compound  space group  case  functional  remark  result  experiment
Ba2SiS4  P21/m  -  r2SCAN meta-GGA  -  ΔEf -1.92 eV atom⁻¹  -
titanium(IV) oxide (TiO2)  Pmmn  -  DFT (PBEsol)  doubtful  long-wavelength refractive index n∞ averaged over polarisation directions 2.347  TiO2 (phase not stated): refractive index 2.9 (at 488 nm, 298 K)
Mo  Im-3m  -  HISS  -  volume per atom 15.3 A^3/atom  volume 15.57 Å³/atom (diffraction)
HfZrBi2S2  Imm2  -  PET-MAD-S 1.6 (machine-learned potential)  without LO-TO splitting  highest-frequency Γ mode without LO–TO splitting 286 1/cm  -
K2CrH5  P4/mmm  -  HISS  not the ground state  reciprocal of the direction-averaged inverse hole effective mass 1.558 mₑ; Hill-averaged shear modulus GH 15.17 GPa; polycrystalline Young's modulus (Hill) 36.99 GPa; C11 44.08 GPa; C12 3.71 GPa; C13 9.22 GPa  -
Ir2C  Pnnm  -  MACE-MPA-0 (machine-learned potential)  -  minimum optical phonon frequency ω_min at the Γ point (imaginary modes negative) -48.02 1/cm  -
Y2Co2RhGe  C2/m  -  HSE06 hybrid DFT  -  longitudinal acoustic velocity (polycrystalline average) 4.939 km/s; polycrystalline shear wave velocity 2.411 km/s; Debye temperature (elastic) 318.9 K  -
La2H2ClI3  P3m1  -  HSE06+D3  -  computed bandgap energy 4.22 eV  -
SrCoS2O8  C2/m  at the lattice parameters of BaCoS2O8  r2SCAN meta-GGA  -  net magnetization 0.25 μB/atom  -
CuAu2InSb2  P-4m2  -  DFT (PBEsol)  -  c-axis resistivity–mean free path product 17.07 10⁻¹⁶ Ω m²  -
YNiSi2  R-3m  -  r2SCAN meta-GGA  -  bulk resistivity × MFP, basal plane 15.03 10⁻¹⁶ Ω m²; c-axis resistivity–mean free path product 17.30 10⁻¹⁶ Ω m²  -
Ta2NbV3C3  P3m1  -  WC  doubtful: the average over energy may be far from the value at the Fermi level itself, and can even change the other way  density of states within about 0.2 eV of the Fermi energy 0.417 states/eV per atom  -
K4AuCl3  Pm-3m  -  r2SCAN meta-GGA  -  minimum optical phonon frequency ω_min at the Γ point (imaginary modes negative) 29.72 1/cm  -
Ba2Mg  I4/mmm  -  DFT-LDA  doubtful: it relaxed to a cell whose proportions differ from the given one's by over 8%  density of states within about 0.2 eV of the Fermi energy 1.160 states/eV per atom; Fermi velocity averaged over the Fermi surface 3.545 10⁵ m/s  -
NaLaBi2O6  R3  -  HSE06 hybrid DFT  -  computed bandgap energy 1.64 eV  -
Sr4Zr3PbO12  Im-3m  -  HSE06 hybrid DFT  -  ΔEf -2.99 eV atom⁻¹  -
TiV2TaC4  Pmm2  -  PET-OMAD-S (machine-learned potential)  -  Hill-averaged shear modulus GH 166.6 GPa; polycrystalline Young's modulus (Hill) 417.2 GPa; Poisson's ratio (Hill) 0.252; longitudinal acoustic velocity (polycrystalline average) 7.844 km/s; polycrystalline shear wave velocity 4.514 km/s; Debye temperature (elastic) 701.8 K  -
SrMgZn2F8  Cmmm  +1.6% biaxial strain in the (001) plane  DFT (PBEsol)  -  static dielectric constant ε0 10.3  -
Sc2AlN3  Immm  at 10 GPa  PBEsol0  -  computed bandgap energy 2.03 eV  -
Mn2FeCo  Pmm2  at a pressure of 4 GPa  MEAM (force field)  -  minimum optical phonon frequency ω_min at the Γ point (imaginary modes negative) 113.7 1/cm  -
Nb3B4  Immm  -0.8% biaxial strain in the (100) plane  r2SCAN+SOC  -  volume per atom 10.3 A^3/atom  unstrained Nb3B4 (Immm): volume 10.97 Å³/atom (diffraction)
MgInAlTe4  I-4  -2% uniaxial strain parallel to [100]  r2SCAN meta-GGA  -  minimum optical phonon frequency ω_min at the Γ point (imaginary modes negative) 55.15 1/cm; ⟨ε∞⟩ 6.990; long-wavelength refractive index n∞ averaged over polarisation directions 2.644  -
LaLuScAg3  I4/mmm  -  r2SCAN meta-GGA  -  volume per atom 23.0 A^3/atom  -
Rb2KInBr4  P2/m  +2% uniaxial strain parallel to [001]  r2SCAN meta-GGA  -  minimum optical phonon frequency ω_min at the Γ point (imaginary modes negative) 25.28 1/cm; ⟨ε∞⟩ 2.927; long-wavelength refractive index n∞ averaged over polarisation directions 1.711  -